{"formula": "fluorite-type platinum dialuminide", "xc": "WC", "volume [Å³/atom]": 17.2, "measured": "volume = 17.20 Å³/atom (diffraction)"}
{"formula": "KGaOS", "sg": "Pmm2", "xc": "GGA-PBEsol", "volume [Å³/atom]": 20.2}
{"formula": "Ta2NbMo3", "sg": "C2/m", "xc": "GGA-PBEsol", "volume [Å³/atom]": 16.4}
{"formula": "Mo₂Ti₂GeSi", "sg": "#99", "xc": "SevenNet-l3i5 (machine-learned potential)", "volume [Å³/atom]": 15.1}
{"formula": "PtAuAg2", "sg": "R-3m", "case": "1 + 1 superlattice", "xc": "GGA-PBEsol", "volume [Å³/atom]": 16.1}
{"formula": "Mo₂CrTiC₂N₂", "sg": "#164", "case": "2 + 2 superlattice", "xc": "r²SCAN", "volume [Å³/atom]": 9.7}
{"formula": "3R-tungsten disulfide", "xc": "rVV10", "volume [Å³/atom]": 18.6, "measured": "volume = 17.74 Å³/atom (diffraction)"}